DFT results

* tungsten nitride (W3N) (P6322): PET-OMat-S (machine-learned potential) lowest q = 0 optical phonon frequency ν_opt (minus sign if imaginary) 105.0 cm-1
* aluminum gallium titanium oxide (AlGa3TiO8) (Cm), at 5 GPa: DFT-PBEsol lowest q = 0 optical phonon frequency ν_opt (minus sign if imaginary) 72.56 cm-1, direction-averaged optical dielectric constant 4.277, directionally averaged long-wavelength refractive index 2.068
* Ca3AlGa2Si2NbO14 (C2): DFT-r2SCAN average distance from Al to its 4 nearest neighbors 1.771 Å, average distance from Ga to its 4 nearest neighbors 1.844 Å
* TiNb2Ga (P42/mmc): r²SCAN+D3(BJ)-ATM+SOC volume per atom 16.7 Å³ per atom
* Sr2RhGa intermetallic (R3m): vdW-DF-cx electronic density of states near the Fermi level (within about 0.2 eV) 0.679 states/eV per atom
* cesium rubidium gold iodide (CsRbAuI) (F-43m): DFT-HSE06 volume per atom 44.1 Å³ per atom
* potassium indium silver fluoride (KInAg2F4) (Pm): DFT (LDA) formation enthalpy -1.77 eV atom⁻¹
* magnesium zirconium oxide (MgZr3O) (Pm-3m): DFT-PBEsol bulk modulus 126 GPa
* Sn2GeSe3 (P3m1), +1.6% biaxial strain in the (11-20) plane: MACE-MPA-0 (machine-learned potential) (remark: without LO-TO splitting) highest-frequency Γ mode without LO–TO splitting 169 cm-1
* GaAl3N3As (Amm2): DFT (LDA) computed VBM–CBM gap 0.00 eV
* antiperovskite Mn3SnN (Pm-3m): DFT-r2SCAN volume per atom 13.8 Å³ per atom
* HfTaAl2 intermetallic (P4/mmm): SCAN (remark: doubtful) ⟨vF⟩ 5.383 10⁵ m/s
* MgLaPt2Al2 intermetallic (P-3m1): SevenNet-l3i5 (machine-learned potential) (remark: without LO-TO splitting) highest-frequency Γ mode without LO–TO splitting 279 cm-1
* barium yttrium oxide (Ba2YO4) (I4/mmm): SevenNet-0 (machine-learned potential) volume per atom 19.0 Å³ per atom
* CrSi2 (Fddd): rev-vdW-DF2 polycrystalline shear modulus in the Voigt-Reuss-Hill approximation 135.1 GPa, aggregate Young's modulus Y (VRH) 330.0 GPa, Poisson's ratio (Voigt–Reuss–Hill average) 0.222, polycrystalline longitudinal sound velocity 8.641 km/s, S-wave velocity of the polycrystalline material 5.168 km/s, elastic Debye temperature θD 747.1 K; vs expt.: CrSi2 (P6222): shear modulus 153.3 GPa (single crystal), Young's modulus 354.6 GPa (single crystal), Poisson's ratio 0.18, Debye temperature 793 K (single crystal, from elastic constants, from the single-crystal elastic constants of Nakamura)
* Pd6HfSn intermetallic (Fm-3m): DFT-r2SCAN polycrystalline longitudinal sound velocity 4.859 km/s, S-wave velocity of the polycrystalline material 2.527 km/s, elastic Debye temperature θD 335.0 K